{"compound": "Pt3Pb2TeS", "space_group": "R3m", "system": "-0.5% uniaxial strain along [0001]", "method": "PBE", "lattice parameter along the a axis [Å]": 6.328, "unit-cell edge length c [Å]": 14.44, "calculated density [g cm⁻³]": 11.53, "mean NN distance [Å]": 2.559, "shortest center-to-vertex distance in the S coordination polyhedron [Å]": 2.329, "first-shell S bond distance (max.) [Å]": 2.329}
{"compound": "ZrO2", "space_group": "P42/nmc", "system": "at 1.5 GPa", "method": "LDA", "mean atomic volume [A^3/atom]": 10.7, "experiment": "ZrO2 (P42/nmc) at ambient pressure: volume 11.13 Å³/atom (diffraction)"}
{"compound": "Sc₂GeHfO₇", "space_group": "Cm", "system": "ε_biax = +2% in the (001) plane", "method": "r2SCAN", "first-shell Ge bond distance (max.) [Å]": 1.799, "ε⊥ (normal to the (001) plane) [%]": -1.859}
{"compound": "K₂AgAlCl₆", "space_group": "Fm-3m", "system": "ε_biax = -0.8% in the (001) plane", "method": "PET-MAD-S 1.6+D3(BJ) (machine-learned potential)", "mean atomic volume [A^3/atom]": 24.5}
{"compound": "RuCoPt₂Si₈", "space_group": "P2/m", "method": "LDA", "mean Pt-site bond distance (CN = 8) [Å]": 2.474}
{"compound": "ordered Sn₀.₂₅Ge₀.₇₅Se", "space_group": "Pm", "system": "uniaxial [010] strain of -0.75%", "method": "HSE06@PBE", "calculated Eg^dir [eV]": 1.353}
{"compound": "Ti₂NbW₃Al₁₀", "space_group": "P4mm", "method": "LDA", "formation energy from the elements [eV per atom]": -0.24}
{"compound": "PbSi₂", "space_group": "P3m1", "system": "in the SnSi₂ lattice", "method": "MS2", "calculated VBM–CBM gap [eV]": 0.00}
{"compound": "ordered Cd₀.₅Zn₀.₅S", "space_group": "R3m", "method": "PET-MAD-S 1.6+D3(BJ) (machine-learned potential)", "formation energy from the elements [eV per atom]": -0.92}
{"compound": "Li₂ScInI₆", "space_group": "Fm-3m", "method": "PET-OMat-S (machine-learned potential)", "remark": "without LO-TO splitting", "top zone-centre optical mode [cm⁻¹]": 186}
{"compound": "In3GaAlAs5", "space_group": "Cm", "method": "PBE", "calculated density [g cm⁻³]": 5.003, "mean NN distance [Å]": 2.542, "lattice parameter along the a axis [Å]": 14.09, "lattice constant b [Å]": 4.252, "unit-cell edge length c [Å]": 10.39, "β angle of the conventional unit cell [degrees]": 119.5}
{"compound": "ZrSSe", "system": "two-dimensional structure, under an in-plane biaxial strain of +2%", "method": "LDA", "mh* (harmonic average over directions) [m₀]": 0.190, "strain energy [meV atom⁻¹]": 8.855, "average in-plane stress (tensile positive) [N/m]": 1.745}